Calculated properties

formula  symmetry  method  cell volume per atom [Å³ per atom]  observed
V7Zn  R-3m  DFT-r2SCAN  13  -
Cs4GeS4  P4_2/nmc, #137  r²SCAN+rVV10  36  -
MgAgCd2  Pmmn  DFT-r2SCAN  19  -
SnZr3Sc  P-1, #2  DFT-r2SCAN  23  -
Ca5GaCl5  C2/m  r²SCAN+rVV10  28  -
ZnCa2O3  Immm, #71  DFT-r2SCAN  12  -
Ag4SiSe4  Cm, #8  DFT-r2SCAN  23  -
Cu4Sr2GeP3  P-4m2, #115  DFT-r2SCAN  17  -
CrNb3Ta4  P4/mmm, #123  DFT-r2SCAN  17  -
MoWNbTa  P4mm, #99  DFT-r2SCAN  17  -
Ta4MnBa3O15  P4/mbm, #127  r²SCAN+U  13  -
C16H13Br4N  P-1, #2  r²SCAN+rVV10  12  -
AmSiF7  P2_1, #4  DFT-r2SCAN  13  -
Co3V4Ta2C3  C2/c, #15  DFT-r2SCAN  11  -
ZnRuZrSc  F-43m, #216  DFT-r2SCAN  18  -
Sr2Cu3ZnSb4  P-4m2  DFT-r2SCAN  23  -
Ni2In-type CoMnSi  -  DFT-r2SCAN  12  CoMnSi (Pnma): volume = 12.27 Å³/atom (diffraction)
Ti4GeSi  P4/mcc, #124  DFT-r2SCAN  16  -
Zr2Ge  I4/mcm, #140  DFT-r2SCAN  20  -
AlYSrSe4  P2_1/m, #11  r²SCAN+rVV10  26  -
CsK2SbF6  R3  DFT-r2SCAN  20  -
C16H20O2  P-1  r²SCAN+rVV10  8  volume = 8.65 Å³/atom (100 K, diffraction)
AlY6Sb2  P-62m, #189  r²SCAN+rVV10  28  -
Ca4Te3S  P2/c, #13  r²SCAN+rVV10  30  -
(VO)3(AsO4)2·2H2O  P-1  r²SCAN+U  11  -
Al2Ir2La  I4/mmm, #139  DFT-r2SCAN  19  -
C12H8Br2N4Ni  Pnnm, #58  r²SCAN+rVV10  13  -
Fr2SiP2  Ibam, #72  r²SCAN+rVV10  34  -
CoIrGa2  P4/mmm  DFT-r2SCAN  13  -
PuSc2Cl6  C2/m, #12  r²SCAN+rVV10  24  -
NaCaRhCl6  P-31c  r²SCAN+rVV10  24  -
C5H8N2S  Cmcm, #63  r²SCAN+rVV10  9  volume = 10.11 Å³/atom (296 K, diffraction)